Calculated properties

Compound & Space group & System & Theory & Remark & Result & experiment \\
\hline
PdCuSiGe3 & R3m & - & PBE & - & electronic density of states near the Fermi level (within about 0.4 eV) 0.372 states/eV per atom & - \\
orthorhombic ordered Sn$_{0.5}$Ge$_{0.5}$ & Pmma & - & vdW-DF-cx & - & electronic density of states near the Fermi level (within about 0.4 eV) 0.124 states/eV per atom & - \\
rhombohedral CoNi$_{3}$Si$_{4}$ & R3 & - & PBE & - & electronic density of states near the Fermi level (within about 0.4 eV) 0.348 states/eV per atom & - \\
TaNbSe2Te2 & P-6m2 & - & PBE+D3(BJ) & doubtful & electronic density of states near the Fermi level (within about 0.4 eV) 0.800 states/eV per atom & - \\
rhombohedral ordered Cd$_{0.2}$Mg$_{0.8}$Se$_{0.2}$Te$_{0.8}$ & R$\bar{3}$m & substitutional antimony impurity at the magnesium site (Sb$_{\mathrm{Mg}}$) (next to 6 Te), 6.25% Sb doping & PBEsol & - & electronic density of states near the Fermi level (within about 0.4 eV) 0.094 states/eV per atom & - \\
MoB4 & Immm & neutral Mo vacancy, 40-atom cell & r2SCAN & - & electronic density of states near the Fermi level (within about 0.4 eV) 0.166 states/eV per atom & - \\
Li & Im-3m & - & PBEsol & - & electronic density of states near the Fermi level (within about 0.4 eV) 0.491 states/eV per atom; G$_{H}$ 4.29 GPa; modulus of elasticity (Hill average) 11.65 GPa; elastic stiffness c11 14.76 GPa; elastic stiffness c12 13.26 GPa; elastic stiffness c44 10.96 GPa & shear modulus = 4.2 GPa (β (bcc, A2)), Young's modulus = 11.47 GPa (bcc, 83 K), C11 = 13.5 GPa (cubic, single crystal, 298 K, adiabatic), C12 = 11.3 GPa (single crystal), C44 = 10.8 GPa (single crystal) \\
Be4ReGa & F-43m & Zn substituting for Ga, 1 in 4 & PBE & - & electronic density of states near the Fermi level (within about 0.4 eV) 0.471 states/eV per atom & - \\